formula  symmetry  system  measured  theory  result
Cs2KRbSe2  P-4m2  on the lattice of Cs2KRbTe2  -  PBEsol  lowest q = 0 optical phonon frequency ν_opt (minus sign if imaginary) 17.26 cm-1; ⟨ε∞⟩ 3.419; polarization-averaged long-wavelength refractive index 1.849
Cu2In  Cmcm, #63  -  Cu2In (η, P63/mmc): formation enthalpy = -24 kJ/mol  r²SCAN+SOC  enthalpy of formation 0.01 eV per atom
BaSrZnGe  Amm2  on the lattice of BaSrSnGe  -  r2SCAN  D(E) averaged from about 0.2 eV below to about 0.2 eV above EF 0.690 states/eV per atom; average electron speed at the Fermi level 2.228 10⁵ m/s; polarization-averaged intraband plasma energy 1.804 eV; direction-averaged ρλ 37.09 10⁻¹⁶ Ω m²
dititanium nitride  P-3m1, #164  -  Ti2N (I41/amd): volume = 12.58 Å³/atom (diffraction)  WC  average volume per atom 12.1 Å^3/atom